1. Zr6CuAu2 [I4/mmm]: DFT (r2SCAN) energy of formation -0.34 eV per atom
2. MnIrSn [F-43m]: DFT (r2SCAN) density 10.52 g/cm³, energy above competing phases 24 meV/atom, cohesive energy 4.87 eV/atom, states at Fermi level 0.42 per eV per atom
3. BiRh2Te3 [Pm]: DFT (r2SCAN) bulk modulus 100 GPa
4. cubic ZnIn2S4 [Fd-3m]: r²SCAN+rVV10 net moment 0.00 μB per atom
5. Ga2IrLa6(0001) surface [P-62m]: DFT-PBEsol surface energy 0.92 J/m²
6. AlAu2Fe7 [Pmma]: DFT (r2SCAN) computed band gap 0.00 eV
7. O2PZr2 [P-3m1]: DFT (r2SCAN) energy of formation -2.64 eV per atom
8. K2NiF4-type Ca2GeO4(101) surface: DFT (r2SCAN) surface energy 1.25 J/m²
9. BCuGe2P4 [I-4]: r²SCAN+rVV10 volume 16.8 Å³ per atom
10. wurtzite AsB [P63mc], beryllium substituting for boron: the study of a defect (r²SCAN, against HSE06's band edges) defect's formation energy in mid-gap, under the growth that favours it 0.12 eV
11. Cs2Hg2MgS4 [Ibam]: hybrid DFT (HSE06) computed least direct gap 3.45 eV
12. Fe2NiO4 [P4122], pair: Fe Ni: PET-OMATPES, in a cluster expansion on structures that the potential relaxed and DFT didn't ordering energy by a learned potential's cluster expansion 38 meV per atom
13. O4SSr [I41/amd]: hybrid DFT (HSE06) volume 14.2 Å³ per atom [lab value: O4SSr (Pnma): volume = 12.83 Å³/atom (diffraction)]
14. Mg5O30PdSn12 [Amm2]: hybrid DFT (HSE06) volume 13.1 Å³ per atom
15. Mn7Ni2Al7 [Pmm2]: DFT (r2SCAN) (remark: the magnetic order is undecided) largest atomic moment 3.58 μB, magnetisation 0.81 T, size of the spin polarisation at Fermi level 26 %, lead of parallel spins over the best other order -13 meV per magnetic atom
16. AsO4Ta [P21/c]: DFT (r2SCAN) density 6.51 g/cm³, energy above competing phases 28 meV/atom, cohesive energy 5.96 eV/atom